Calculated properties

B20 CoGe (P213), at 15 GPa by SevenNet-0 (machine-learned potential) (remark: without LO-TO splitting) => top optical phonon 295 cm⁻¹
SnSi<sub>5</sub> (Imm2) by MACE-MPA-0 (machine-learned potential) (remark: without LO-TO splitting) => top optical phonon 424 cm⁻¹
CdSnNSb (P3m1) by PET-OMat-S (machine-learned potential) (remark: without LO-TO splitting) => top optical phonon 533 cm⁻¹
In<sub>3</sub>GaAl<sub>2</sub>Sb<sub>6</sub> (P-4m2), (001) biaxial strain, ε = -2% by MACE-MPA-0 (machine-learned potential) (remark: without LO-TO splitting) => top optical phonon 292 cm⁻¹
rutile germanium dioxide (P4<sub>2</sub>/mnm) by vdW-DF-cx (remark: without LO-TO splitting) => top optical phonon 806 cm⁻¹ [lab value: highest zone-centre phonon 870 cm⁻¹ (rutile, single crystal, nonpolarized backscattering Raman)]
CsAgO (I4/mmm), (001) biaxial strain, ε = +2% by PET-MAD-S 1.6 (machine-learned potential) (remark: without LO-TO splitting) => top optical phonon 480 cm⁻¹
LiIn (Pm-3m) by GGA-PBE (remark: without LO-TO splitting) => top optical phonon 279 cm⁻¹
titanium (P6/mmm) by GFN1-xTB (tight binding) (remark: without LO-TO splitting) => top optical phonon 279 cm⁻¹